DFT results

Calculations on HfFeSi [P4/nmm, no. 129] with optB88-vdW yield a mean density of states in a window of roughly ±0.2 eV centred on EF of 0.543 states/eV per atom. Calculations on hexagonal LiO [P63/mmc] (-4.5% biaxial strain in the (10-10) plane, other dimensions held) with PET-MAD-S 1.6 (machine-learned potential) yield an E_strain of 23.23 meV per atom and a ⟨σ∥⟩ (tension positive) of -11.73 GPa. With DFT-HSE06, we obtain for body-centered cubic silver phosphate a threshold energy for strong absorption (10 per micrometer) of 5.195 eV, an optical reflectance for 589 nm light of 8.689 %, a refractive index n (λ = 589 nm) of 1.836, an imaginary part of the refractive index at 589 nm of 0.008, a refractive index n (λ = 193 nm) of 2.168 and an imaginary part of the refractive index at 193 nm of 0.452. In the lab, it shows a refractive index of 1.975 (powder, at 589 nm, grain immersion in index oils). Calculations on C9H5N [P-1] (at 1 GPa) with r²SCAN+rVV10 (remark: doubtful) yield a CBM effective mass of 2.36 m₀. With PET-OMAD-S (machine-learned potential), we obtain for In5BP4Sb2 [Pm] a formation energy from the elements of 0.0 eV atom⁻¹. With r²SCAN+rVV10, we obtain for Co3Ni2AgIn2 [R3m, no. 160] (in the Pd3Ni2AgIn2 lattice) a magnetic moment of 0.8 μB per atom. Calculations on BaCaPt [P4/nmm, no. 129] with DFT-r2SCAN yield a VRH shear modulus G of 11.78 GPa, an aggregate Young's modulus Y (VRH) of 31.90 GPa, an elastic modulus C11 of 55.39 GPa, an elastic modulus C12 of 20.39 GPa, an elastic modulus C13 of 31.98 GPa and an elastic modulus C33 of 48.84 GPa. With HSE12, we obtain for Mg2TiO4 (magnesium orthotitanate) [Imma, no. 74] (at 12 GPa) a calculated smallest direct gap of 5.756 eV. With PET-MAD-S 1.6 (machine-learned potential), we obtain for zinc blende ZnSe (sheared by +1.2% between the [110] and [001] axes) an E_strain of 0.404 meV per atom and a shear stress of 0.481 GPa. With DFT-PBEsol, we obtain for Hf5C3P2 [R-3m, no. 166] a formation energy from the elements of -1.2 eV atom⁻¹. With DFT-PBEsol, we obtain for Li2CsICl2 [I-42m, no. 121] (remark: doubtful) a mh* (harmonic average over directions) of 3.593 m₀. Calculations on CuMg2GaTe4 [I-42m, no. 121] with MACE-MPA-0 (machine-learned potential) yield an elastic modulus C44 of 21.45 GPa, a ν (Hill average) of 0.329, an isotropic aggregate VP of 3.696 km/s, a polycrystalline transverse sound velocity of 1.866 km/s and a Debye temperature (elastic) of 197.2 K.